DFT results

Crystal & Symmetry & Case & Functional & Result & measured \\
\hline
corundum-type In2O3 & R-3c & - & M06-SX & electron band mass 0.20 m0 & In2O3 (Ia-3): electron mass = 0.3 m_e (density-of-states) \\
tetragonal Ta$_{3}$Ni$_{4}$ & I4/mmm & - & r²SCAN+rVV10 & average volume per atom 14 Å³ per atom & - \\
orthorhombic Sr$_{2}$In$_{2}$Se$_{5}$ & Ima2 & - & PET-OMAD-S (machine-learned potential) & formation energy -1.1 eV per atom & - \\
rhombohedral InAl$_{3}$BAs$_{5}$ & R3m & - & r²SCAN & average volume per atom 22 Å³ per atom & - \\
hexagonal BaSi$_{2}$ & P6/mmm & - & HSE & theoretical band gap 0.0 eV & BaSi2 (orthorhombic): band gap = 1.3 eV (polycrystal, resistivity vs temperature) \\
zinc-blende ZnTe & - & - & MACE-MPA-0 (machine-learned potential) & average volume per atom 30 Å³ per atom & volume = 28.22 Å³/atom (diffraction) \\
YAlCu2O2Se2 & P4mm & - & GGA-PBEsol & formation energy -1.6 eV per atom & - \\
monoclinic Co$_{2}$Cu$_{4}$Al$_{5}$In$_{3}$ & C2 & - & GGA-PBEsol & density 6.711 g/cm^3; average nearest-neighbor distance 2.494 Å; lattice parameter a 5.961 Å; b 11.89 Å; c-axis length 5.943 Å; interaxial angle β in the conventional cell 90.58 ° & - \\
triclinic V$_{3}$Mn$_{2}$ReCo$_{3}$Pt$_{3}$ & P$\bar{1}$ & biaxial ε$_{∥}$ = +0.75%, (100) plane & PET-OMat-S (machine-learned potential) & average volume per atom 13 Å³ per atom & - \\
hexagonal KCuSe & P6$_{3}$/mmc & - & MS2 & formation energy -0.7 eV per atom & - \\
orthorhombic MgZnV$_{2}$O$_{6}$ & Amm2 & ↑↑↓ & r²SCAN & largest local spin magnetic moment μ$_{spin}$ 1.033 Bohr magnetons; ΔE vs. the state converged from a ferromagnetic initial guess 0.102 meV per V atom & - \\
Mn3AuN & P-4m2 & - & DFT-LDA & average DOS within approximately ±0.4 eV of the Fermi level 0.958 states/eV per atom; largest local spin magnetic moment μ$_{spin}$ 3.087 Bohr magnetons & - \\